Task: estimate the HSE result for Li₂CaBr₄ [C2/m, monoclinic].
Answer: calculated Eg 5.93 eV

Task: estimate the HISS result for a film with its surfaces parallel to the (110) planes of Ag₃CuAl₂ (film thickness ~9 Å, plane indexed on the ordered lattice, Pt replacing the outermost Ag atoms).
Answer: calculated Eg 0.00 eV

Q: What does mTASK give for a (110)-oriented surface of WRhPt [I4mm, tetragonal] (11.7 Å thick)?
A: The calculated Eg is 0.00 eV.

Q: What does GGA-PBEsol give for Fe₃Ni₂Pd₃ [Cmmm, orthorhombic]?
A: The calculated Eg is 0.00 eV.

Q: What does r²SCAN give for a (112̄0)-oriented surface of SmPdP [P6₃/mmc, hexagonal] (4.1 Å thick)?
A: The calculated Eg is 0.00 eV.

Task: estimate the HSE result for RhCu [I41/amd].
Answer: calculated Eg 0.00 eV

Q: What does PBEsol+DMFT give for the (11-20) surface of Mn2ZnC [R3m] (4.2 Å film)?
A: The calculated Eg is 0.00 eV.

Q: What does HSE give for Ti₂NiPtAl₁₀ [I4/mmm, tetragonal]?
A: The calculated Eg is 0.00 eV.

Q: What does HSE03 give for the (010) surface of InNbO4 [P2/c] (5.8 Å film)?
A: The calculated Eg is 4.44 eV.

Q: What does HSE give for ordered Cd₀.₅Hg₀.₅Se₀.₂₅Te₀.₅S₀.₂₅ [Cm, monoclinic]?
A: The calculated Eg is 0.17 eV.

Task: estimate the GGA-PBEsol result for a (100)-oriented surface of Gd₂CoAl₄Ge₂ [I4/mmm, tetragonal] (8.2 Å thick).
Answer: calculated Eg 0.00 eV

When bulk Y2C (R-3m) is measured, the band gap is 0 eV (metallic, no gap).
Q: What does HSE give for a (001)-oriented surface of diyttrium carbide [Fd3̄m, cubic] (5.1 Å thick) (remark: doubtful)?
A: The calculated Eg is 0.22 eV.

Task: estimate the r²SCAN result for a film with its surfaces parallel to the (101) planes of La₂PdGa₁₀ (film thickness ~13 Å, plane indexed on the ordered lattice, In replacing the outermost Ga atoms).
Answer: calculated Eg 0.00 eV

Task: estimate the GGA-PBEsol result for a (101̄0)-oriented surface of Zr₃IrNi₂Zn₃ [P6̄2m, hexagonal] (12.2 Å thick).
Answer: calculated Eg 0.00 eV

Task: estimate the HSE result for a (100)-oriented surface of PtGeS [Pca2₁, orthorhombic] (11.7 Å thick).
Answer: calculated Eg 0.49 eV

Q: What does GGA-PBEsol give for Mg3CdSc6Ag2 [I4mm]?
A: The calculated Eg is 0.00 eV.

Task: estimate the GGA-PBEsol result for Sc₂BiSe [C2/m, monoclinic].
Answer: calculated Eg 0.00 eV

Q: What does HSEsol give for Hf₈Co₄SnSb₃ [Cm, monoclinic]?
A: The calculated Eg is 0.00 eV.

In the lab, Sr3NBi (Pm-3m) shows an optical gap of 0.89 eV (at an unstated temperature, by diffuse reflectance, on a powder).
Task: estimate the GGA-PBEsol result for a (112̄0)-oriented surface of Sr₃NBi [P6₃/mmc, hexagonal] (14.5 Å thick).
Answer: calculated Eg 0.00 eV

Q: What does r²SCAN give for the (110) surface of Sr2Ca2In2N [I41/amd] (7.3 Å film)?
A: The calculated Eg is 0.00 eV.

Task: estimate the HSE result for the (010) surface of TiMo3 [Cmmm] (4.5 Å film).
Answer: calculated Eg 0.00 eV

Task: estimate the HSE result for the (110) surface of Fe3CoPt4 [P4/mmm] (7.6 Å film).
Answer: calculated Eg 0.00 eV

Task: estimate the HSE result for the (010) surface of PtNi5Al6 [Cmmm] (6.2 Å film).
Answer: calculated Eg 0.00 eV

Task: estimate the rev-vdW-DF2 result for HfZr₂Tl₆Ga₃ [Fmmm, orthorhombic].
Answer: calculated Eg 0.00 eV

Task: estimate the HISS+SOC result for a (100)-oriented surface of Ag₂HgGeSe₄ [I4̄2m, tetragonal] (14.7 Å thick).
Answer: calculated Eg 1.38 eV

Q: What does GGA-PBEsol give for CoNi5Cu10 [Cmmm]?
A: The calculated Eg is 0.00 eV.

Task: estimate the GGA-PBEsol result for the (11-20) surface of Ti4AuC2Sb [P-6m2] (6.2 Å film).
Answer: calculated Eg 0.00 eV

Task: estimate the mBEEF result for Ni2Cu3Al5 [Cm].
Answer: calculated Eg 0.00 eV

Task: estimate the optB86b-vdW result for SnPt2S2Se4 [C2/m].
Answer: calculated Eg 0.64 eV

Q: What does HSEsol give for a (100)-oriented surface of Ni₂SeTe₂ [P1̄, triclinic] (10.9 Å thick)?
A: The calculated Eg is 0.00 eV.

Q: What does HSE give for Pd₅AuInSb [Amm2, orthorhombic]?
A: The calculated Eg is 0.00 eV.

Task: estimate the HSE result for a (110)-oriented surface of ordered ScAs₀.₅Sb₀.₅ [P4/mmm, tetragonal] (11.2 Å thick) (remark: doubtful).
Answer: calculated Eg 0.34 eV